Computed values

goslarite (ZnSO<sub>4</sub>·7H<sub>2</sub>O) by r2SCAN → atomic volume 8.8 Å³ per atom
K2ReH9 [P-62m] by revPBE → cell parameter a 9.809 angstrom, c lattice constant 5.770 angstrom [experiment: a = 9.607, c = 5.508 Å (hexagonal)]
NaAl11O17 [P63/mmc] by LAK → heat of formation -3.20 eV atom⁻¹
Tm2S3 [Ia-3], on the r2SCAN structure by HLE17 (remark: 4f levels left out) → calculated E<sub>g</sub>^dir 2.79 eV
spinel Sn<sub>3</sub>N<sub>4</sub>, on the r2SCAN structure by r2SCAN0 → calculated band gap 2.57 eV [experiment: band gap 1.55 eV (γ, spinel)]
Mg2Si [Fm-3m] by r2SCANh → C<sub>33</sub> 131 GPa, C<sub>44</sub> 51.5 GPa, C<sub>66</sub> 51.5 GPa [experiment: C44 46.4 GPa]
OsTe2 [Pa-3] by PBE → heat of formation -0.05 eV atom⁻¹
inverse spinel NiFe<sub>2</sub>O<sub>4</sub> [Imma, #74], on the r2SCAN+U structure by PBE0 → calculated band gap 3.36 eV
K<sub>2</sub>Mn(SO<sub>4</sub>)<sub>2</sub>·2H<sub>2</sub>O [P-1, #2] by BEEF-vdW → atomic volume 12.8 Å³ per atom [experiment: volume 11.94 Å³/atom (diffraction)]
PbFeO(BO3) [Pnma] by rVV10 (remark: in its own antiferromagnetic order) → net magnetization 0.00 μB/atom
corundum-type Mg<sub>4</sub>Nb<sub>2</sub>O<sub>9</sub> by PBE0 → cell parameter a 5.153 angstrom, c lattice constant 13.987 angstrom [experiment: a = 5.171 Å (Nb2Mn4O9 type)]
LaNi [Cmcm, #63] by r2SCAN → heat of formation -0.26 eV atom⁻¹ [experiment: formation enthalpy -49.6 kJ/mol (CrB type)]
GaV<sub>4</sub>S<sub>8</sub> [F-43m, #216] by PBEsol → spin magnetic moment of V 0.00 μ_B [experiment: GaV4S8 (rhombohedral lacunar spinel, R3m): ordered moment 0.22 μB (for V, 1.5 K, powder neutron diffraction)]
InBr [Cmcm, #63] by r2SCAN0 → atomic volume 33.1 Å³ per atom [experiment: volume 32.67 Å³/atom (diffraction)]
CrB-type NbB [Cmcm, #63] by AM05 → heat of formation -0.87 eV atom⁻¹
jalpaite (Ag<sub>3</sub>CuS<sub>2</sub>), on the r2SCAN structure by r2SCAN with independent particles and HSE06's gap, where absorption reaches 1 per μm → calculated optical bandgap 1.55 eV [experiment: band gap 1.05 eV (jalpaite, 298 K, direct)]
In<sub>4</sub>(P<sub>2</sub>S<sub>6</sub>)<sub>3</sub> [P2<sub>1</sub>/c, #14], on the r2SCAN+rVV10 structure by G0W0 and the Bethe-Salpeter equation, for the lowest exciton, which may be dark or indirect (remark: estimated for the indirect exciton, with the direct one at 2.76 eV) → calculated optical bandgap 2.69 eV
Fe<sub>3</sub>Al<sub>2</sub>Si<sub>4</sub> [Cmcm, #63] by r2SCAN → atomisation energy per atom 4.68 eV atom⁻¹
TiN by OFR2 → C<sub>33</sub> 631 GPa, C<sub>44</sub> 173 GPa, C<sub>66</sub> 173 GPa [experiment: C44 163 GPa (cubic)]
GdRh [Pm-3m] by BEEF-vdW → atomic volume 21.2 Å³ per atom [experiment: volume 20.27 Å³/atom (diffraction)]
hauerite (MnS<sub>2</sub>) [Pa-3, #205] by PBEsol → spin magnetic moment of Mn 1.02 μ_B [experiment: ordered moment 5 μB (for Mn, 4.2 K)]
beta-pyrochlore CsOs<sub>2</sub>O<sub>6</sub> by vdW-DF2 → cell parameter a 10.408 angstrom [experiment: a = 10.149 Å (β-pyrochlore)]
beta-Ge<sub>3</sub>N<sub>4</sub> by r2SCAN+D4 → cell parameter a 8.024 angstrom, c lattice constant 3.074 angstrom [experiment: a = 8.038, c = 3.074 Å (β)]
L21 Co<sub>2</sub>TiAl by HSE06 → atomic volume 12.7 Å³ per atom